Simulation summary

[GGA-PBEsol] HgZn4SSe4 [R3m]: calculated Eg = 0.2 eV
[HSE] NaBi2TaO6 [R3], +3% biaxial strain in the (10-10) plane, other dimensions held: calculated Eg = 4.2 eV
[HSE] AuCuCl6 [R-3] (remark: doubtful): calculated Eg = 0.6 eV
[HSE] SrRu2SiP [I4mm]: calculated Eg = 0.0 eV
[HSE06+D3(BJ)] PtZr3SSe7 [P3m1]: calculated Eg = 0.2 eV
[mBJ] B7NP6 [I-4m2]: calculated Eg = 1.4 eV
[revM06] CuAu-ordered GaAlAs2 [P-4m2]: calculated Eg = 3.3 eV
[GGA-PBEsol] hexagonal zirconium(II) oxide [P-62m]: calculated Eg = 0.0 eV
[DD-RSH-CAM] ordered MgSe0.5Te0.5 [R-3m], under uniaxial strain of -0.5% in the [1-100] direction: calculated Eg = 1.2 eV
[GGA-PBEsol] nickel(II) perrhenate [P-3m1], (0001)-plane biaxial strain: +3%: calculated Eg = 1.5 eV
[r2SCAN+D3(BJ)-ATM] Ca3AuIn2 [P4/mmm]: calculated Eg = 0.0 eV
[HSE] Cs2Li4Br5Cl [I-42m]: calculated Eg = 5.9 eV
[HSE] Y3C [R-3m]: calculated Eg = 0.0 eV
[r²SCAN] La2YSc [Pmmm]: calculated Eg = 0.0 eV
[HSE] K3F2Br [Immm], +4.5% uniaxial strain along [100], other dimensions held: calculated Eg = 5.7 eV
[HISS] quaternary Heusler MnCoNiSn [F-43m], +1% biaxial strain in the (001) plane: calculated Eg = 0.0 eV
[HSE] V2PdAsS4 [P-3m1]: calculated Eg = 0.0 eV
[HSE] V2GeN [P63/mmc], constrained to the Ti2GeN lattice: calculated Eg = 0.0 eV; vs observed: unstrained V2GeN (P63/mmc): band gap 0 eV (metallic, no gap)
[r²SCAN] Mg2Si [Fm-3m]: calculated Eg = 0.4 eV; vs observed: band gap 0.77 eV (antifluorite, 0 K, indirect)
[HSE] NaFeO3 [R-3c], constrained to the NaRuO3 lattice (remark: doubtful: the cell isn't fully relaxed): calculated Eg = 0.0 eV
[M06-HF] ordered Sc0.25Al0.75N [Amm2]: calculated Eg = 9.7 eV
[r²SCAN] ordered In0.375Ga0.375Al0.25N [R3m]: calculated Eg = 0.7 eV
[DSH] ordered Mg0.25Zn0.75O [Pm]: calculated Eg = 4.5 eV; vs observed: Mg0.25Zn0.75O (alloy, P63mc): band gap 3.83 eV (film, optical absorption)
[r²SCAN] Ta5ZrC3 [P3m1]: calculated Eg = 0.0 eV